First-principles data

half-Heusler HfNiSn / BLYP / volume 20 Å³/atom [observed: volume = 18.76 Å³/atom (diffraction)]
Br5RbSn2 (I4/mcm, #140) / BEEF-vdW / volume 37 Å³/atom